Formula & Symmetry & System & Functional & Remark & Mean atomic volume [A^3/atom] & experimental value \\
\hline
CuMgO2 & Cmme & - & HSE06 & - & 9 & - \\
SnSi$_3$ & P2/m, no. 10 & - & PET-OMAD-S (machine-learned potential) & - & 23 & - \\
Ti5Ga & Cmmm & - & TM & - & 16 & - \\
Sc$_3$CoAl$_3$Si$_2$ & P-62m, no. 189 & - & GAM & - & 16 & - \\
Fe$_8$Sb$_3$As & I4mm, no. 107 & - & r2SCAN & - & 16 & - \\
Ba2SiGeSe6 & C2 & - & MACE-MPA-0+D3(BJ) (machine-learned potential) & - & 29 & - \\
A15 trichromium silicide & - & - & PBEsol & - & 11 & volume 11.81 Å³/atom (diffraction) \\
PtNi$_2$Si$_4$ & R-3m, no. 166 & under 3 GPa & BLYP & - & 14 & - \\
khatyrkite (Al$_2$Cu) & - & - & HISS & - & 15 & volume 14.96 Å³/atom (diffraction) \\
half-Heusler ScRhTe & - & - & rev-vdW-DF2 & - & 21 & - \\
Pb$_4$CGe$_3$ & P3m1, no. 156 & - & r2SCAN & - & 28 & - \\
MgZrIrIn & F-43m & - & PBEsol & - & 18 & - \\
MgSc$_2$Hf & Cmmm, no. 65 & - & PBEsol & doubtful: it relaxed to a cell whose proportions differ from the given one's by over 8% & 23 & - \\
LaIn$_4$AgS$_8$ & R3m, no. 160 & - & r2SCAN & - & 24 & - \\
rock salt hafnium nitride & - & uniaxial strain ε = +0.8% along [111] & LDA & - & 11 & unstrained HfN (Fm-3m): volume 11.53 Å³/atom (diffraction) \\
SrZrAs$_2$O$_8$ & C2/m, no. 12 & under 4 GPa & PBEsol & - & 14 & - \\
Sr$_3$Ti$_2$SnO$_9$ & P-3m1, no. 164 & - & PBEsol & - & 12 & - \\
HfTeSe & C2/m, no. 12 & under 4 GPa & rVV10 & - & 26 & - \\
Ca$_4$GeP & P4/mmm, no. 123 & - & PBEsol & - & 28 & - \\
MgZnSi$_2$Sb$_4$ & I-4, no. 82 & - & PBEsol & - & 28 & - \\
Li$_2$AgIn & F-43m, no. 216 & - & AM05 & - & 17 & volume 17.74 Å³/atom (diffraction) \\
W3NbSi8 & P4/mmm & - & r2SCAN & - & 14 & - \\
GeSc$_2$STe$_3$ & R3m, no. 160 & (0001)-plane biaxial strain: -1% & r²SCAN+rVV10 & - & 26 & - \\
ZrWSe2Te2 & P3m1 & - & LDA & - & 23 & - \\
Hg$_4$ZnS$_5$ & I-4m2, no. 119 & - & r2SCAN & - & 25 & - \\
In$_3$N$_2$ & C2/m, no. 12 & - & SCAN+rVV10 & - & 15 & - \\
Ru$_2$Ga$_3$ & I4/mmm, no. 139 & uniaxial strain ε = -0.75% along [100] & PBEsol & - & 14 & - \\
YRhP & P-62m, no. 189 & - & PBEsol & - & 17 & - \\
cadmium metaborate & Cccm, no. 66 & - & r²SCAN+D3(BJ) & - & 9 & - \\
Ta$_3$Tl & P4/mmm, no. 123 & under 1.5 GPa & vdW-DF3-opt1 & - & 19 & - \\
K$_2$SCl$_4$I$_2$ & I4/m, no. 87 & - & PET-OMAD-S (machine-learned potential) & - & 29 & - \\
CaAgSi$_3$ & I4mm, no. 107 & - & optB86b-vdW & - & 19 & - \\